DFT results

C40 WSi$_{2}$
functional: PET-OMat-S+D3(BJ) (machine-learned potential)
remark: without LO-TO splitting
highest-frequency Γ mode without LO–TO splitting: 435 cm⁻¹
observed: WSi2 (I4/mmm): highest zone-centre phonon 450 cm⁻¹ (film, Raman scattering)

zinc-blende ZnS in F-43m, +1.5% uniaxial strain along [111]
functional: MS2
strain-induced change in total energy: 1.527 meV/atom
σ (uniaxial, tension positive): 1.781 GPa